Compound, Symmetry, Case, Method, Remark, Result, experiment
HfZr2Cu, P4/mmm, -, DFT-HSE06, -, density of states within about 0.2 eV of the Fermi energy 0.521 states/eV per atom, -
monoclinic Rh3ReAs4, Pm, -, DFT-PBEsol, -, density of states within about 0.2 eV of the Fermi energy 0.546 states/eV per atom; Hill-averaged shear modulus G_H 64.31 GPa; Hill Young's modulus E_H 173.1 GPa; polycrystalline Poisson's ratio ν (Hill average) 0.346; longitudinal sound speed in the polycrystalline material 5.042 km s⁻¹; polycrystalline transverse sound velocity 2.448 km s⁻¹, -
hexagonal zirconium monotelluride (ZrTe), P-6m2, -, vdW-DF-cx, -, density of states within about 0.2 eV of the Fermi energy 0.147 states/eV per atom, -
ScHfAu4Si2, Amm2, -2.4% biaxial strain in the (001) plane, DFT-r2SCAN, -, density of states within about 0.2 eV of the Fermi energy 0.244 states/eV per atom; strain energy per atom 16.51 meV/atom; ⟨σ_∥⟩ (tension positive) -6.376 GPa, -
Co2FeAl, Fm-3m, -, TM, -, density of states within about 0.2 eV of the Fermi energy 0.215 states/eV per atom; mean carrier speed at the Fermi energy 7.256 10⁵ m/s; degree of spin polarisation around E_F 94.00 %; maximum local spin moment 2.741 Bohr magnetons, "CoFe0.5Al0.5 (Pm-3m): ordered moment = 2.68 μB (film, 10 nm, for Fe, 300 K, XMCD sum rules)"
hexagonal AgBi, P63/mmc, -, DFT-PBEsol, doubtful, density of states within about 0.2 eV of the Fermi energy 0.392 states/eV per atom, -
orthorhombic Co4Ni, Immm, +1% isotropic strain within the (100) plane, DFT-PBEsol, -, density of states within about 0.2 eV of the Fermi energy 1.115 states/eV per atom; degree of spin polarisation around E_F -73.01 %; maximum local spin moment 1.642 Bohr magnetons; ⟨σ_∥⟩ (tension positive) 4.507 GPa, -
monoclinic ZrMo2Se4Te2, Cm, +1.5% isotropic strain within the (010) plane, DFT (LDA), -, density of states within about 0.2 eV of the Fermi energy 0.487 states/eV per atom, -
tetragonal Ti2CrZn, P4/mmm, -, MS-PBEl, -, density of states within about 0.2 eV of the Fermi energy 0.953 states/eV per atom; mean carrier speed at the Fermi energy 2.743 10⁵ m/s, -
hexagonal Zr2BiN, P63/mmc, -, AM05, -, density of states within about 0.2 eV of the Fermi energy 0.475 states/eV per atom, -
tetragonal Ba4Ga, I4/m, -, DFT-HSE06, -, density of states within about 0.2 eV of the Fermi energy 0.730 states/eV per atom; Hill-averaged shear modulus G_H 6.86 GPa; Hill Young's modulus E_H 17.15 GPa; elastic constant C11 15.62 GPa; elastic constant C12 10.32 GPa; elastic constant C13 5.40 GPa, -
Y4Pt3Ga, Pmm2, +2% biaxial strain in the (001) plane, DFT-r2SCAN, -, density of states within about 0.2 eV of the Fermi energy 0.613 states/eV per atom; strain energy per atom 6.656 meV/atom; ⟨σ_∥⟩ (tension positive) 2.344 GPa, -